DD-RSH-CAM with spin-orbit coupling gives zavaritskite (BiOF) a calculated band gap of 5.15 eV. Experimentally, it has a band gap of 3.64 eV (optical gap).
r²SCAN predicts that VWMn2Fe2AlSi(113) (space group P-4m2) (no spin) has a surface energy of 3.46 J m⁻².
r²SCAN gives elpasolite Rb2NaGaF6(110) a surface energy of 0.53 J m⁻².
PBE0 gives Li2WO4 (space group Fd-3m) a net magnetic moment μ of 0.00 μ_B/atom.
r2SCAN+rVV10 gives the (13-2) surface of Tl5Cu4Sc10S20 (space group P-1) a surface energy of 0.60 J m⁻².
r²SCAN predicts that Sr2La3In2TaO12(110) (space group P21/c) has a surface energy of 1.07 J m⁻².
r2SCAN+rVV10 predicts that Al3SbTe3 (space group P-3m1) has a net magnetic moment μ of 0.00 μ_B/atom.
HSE06 predicts that Zn6Ga10Ge9N26 (space group P3) has a calculated band gap of 2.94 eV.
r2SCAN+rVV10 gives Zn2InGaAs2Te2 (space group Pm) a density of 5.62 g cm⁻³ and an atomization energy per atom of 2.96 eV per atom.
RPA, on RPBE's structures gives Mg2HfPd2(001) (space group I4/mmm) (sites: 2) a hydrogen adsorption energy in the random phase approximation of -0.21 eV, a RPA adsorption energy of CO of -0.57 eV and an E_ads(H) − E_ads(CO) (RPA) of 0.36 eV.
r²SCAN predicts that Na4Sn2Ge3O12 (space group R-3c) has a shear modulus of 54 GPa and a Young's modulus of 138 GPa.
r²SCAN gives Ni3Ga3Al(110) (space group Ia-3d) (remark: on the Ni3Ga4 side of (110), nearest to Ni) a kinetic barrier to dissociative adsorption of H2 gas with the r2SCAN meta-GGA of 0.04 eV.
r²SCAN gives GdAg18Rh5F36 (space group C2/m) a volume of 14.1 Å³ per atom.
r2SCAN+rVV10 predicts that CsSc4As2Te3 (space group P-6m2) has a Wulff-shape surface energy Σγ_hkl A_hkl/ΣA_hkl of 0.65 J m⁻², an area fraction of the dominant facet family in the Wulff shape of 39 %, an equilibrium crystal shape (ECS) flatness of 1.34, an elongation ratio of the Wulff shape of 1 and a formation energy of a 5 nm nanoparticle of -1.358 eV per atom.
r²SCAN predicts that CsNb5O13 (space group P21/m) has a net magnetic moment μ of 0.00 μ_B/atom.
r2SCAN+rVV10 predicts that GdCuHg22Cd8S32 (space group P-42m) has a calculated band gap of 0.00 eV.
r²SCAN predicts that Be3Ge2SiAs6 (space group Fdd2) has a net magnetic moment μ of 0.00 μ_B/atom.
the study of adsorption in HSE06+D4 (starting from r2SCAN's structures) predicts that wolframite-type ScTaO4(010) (slab: large) has an energy of adsorption of OH from the D4-corrected HSE06 hybrid functional of 1.98 eV.
r²SCAN predicts that ScMn5Ga7 (space group Imm2) has a calculated band gap of 0.00 eV.
r2SCAN+rVV10 gives BaYAuTe3 (space group Cmcm) a density of 7.06 g cm⁻³, an energy above the convex hull of competing phases of -9 meV per atom and an atomization energy per atom of 4.44 eV per atom.
r²SCAN predicts that Hf2ZrPbB5 (space group Cmcm) has a calculated band gap of 0.00 eV.
r²SCAN predicts that BiRuS(12-1) (space group Pc) (remark: may be polar) has a surface energy of 0.93 J m⁻².
the study of adsorption in HSE06 (starting from r2SCAN's structures) predicts that MgHfO3(0001) (space group R-3) has a F adsorption energy (HSE06) of 2.14 eV.
r²SCAN predicts that CsNi10Ge6 (space group P4/mmm) has a formation energy per atom of -0.11 eV per atom.